formula, space group, case, functional, remark, maximum zone-center phonon frequency (no LO-TO splitting) [cm⁻¹], lab value
AgCuAl₂Se₄, I-42m, -, PET-OMAD-S (machine-learned potential), without LO-TO splitting, 374, -
As2CuO4, P4/ncc, -, DFT-PBEsol, not the ground state; without LO-TO splitting, 668, "As2CuO4 (tetragonal trippkeite (schafarzikite type), P42/mbc): highest zone-centre phonon = 806.4 cm⁻¹ (295 K, Raman spectroscopy)"
ScBSe₃, R-3c, -, PET-MAD-S 1.6 (machine-learned potential), without LO-TO splitting, 718, -
Mg₂Y₂AgAu₃, I4mm, -, PET-MAD-S 1.6 (machine-learned potential), without LO-TO splitting, 231, -
MgCdZn₂S₄, Cm, -, DFT-r2SCAN, without LO-TO splitting, 354, -
ordered Cd₀.₈Hg₀.₂Te, I-4m2, -, PET-OMat-S (machine-learned potential), without LO-TO splitting, 148, -
CrB-type nickel monoboride, -, under +2.25% shear between [100] and [010], DFT-r2SCAN, without LO-TO splitting, 796, -
Cd₄PbTe₅, R3m, -, DFT-PBEsol, without LO-TO splitting, 154, -
MgCdPt₂In₂, P-4m2, (001)-plane biaxial strain: -2%, DFT-PBEsol, without LO-TO splitting, 244, -
CuYTe₂, R3m, -, rVV10, without LO-TO splitting, 216, -
TiV2TaC4, Pmm2, -, DFT-PBEsol, without LO-TO splitting, 713, -
NbRuP, F-43m, -, DFT-HSE06, without LO-TO splitting, 297, -
LaPdSi, P-6m2, uniaxial strain ∥ [1-100]: -2.4%, DFT-HSE06, without LO-TO splitting, 311, -
B19 WIr, -, (001)-plane biaxial strain: +1.6%, DFT-HSE06, without LO-TO splitting, 187, -
YAg₃Ge, P4mm, -, PET-MAD-S 1.6 (machine-learned potential), without LO-TO splitting, 229, -
La₂ScAg₃, P4/mmm, -, DFT-HSE06, without LO-TO splitting, 170, -
ZnC4H4S4, C2, -, DFT-r2SCAN, without LO-TO splitting, 3086, -
Pb₄S₂SeTe, I-4m2, -, DFT (LDA), without LO-TO splitting, 191, -
CsI₂, C2/m, under +6.75% shear between [010] and [100], DFT-r2SCAN, without LO-TO splitting, 155, -
CuGa₃P₂Se₂, P-4m2, -, PET-OMAD-S (machine-learned potential), without LO-TO splitting, 357, -
Ba2MnZn2P2O2, I4/mmm, on the lattice of Ba2MnZn2As2O2, DFT-PBEsol, without LO-TO splitting, 374, -
Cd₄Co, I4/m, (001)-plane biaxial strain: +0.75%, DFT-PBEsol, without LO-TO splitting, 205, -
MgBeGe2P4, I-4, -2.4% biaxial strain in the (001) plane, DFT-r2SCAN, without LO-TO splitting, 553, -
Ga₃AlSbP₃, Pm, -, GFN1-xTB (tight binding), without LO-TO splitting, 361, -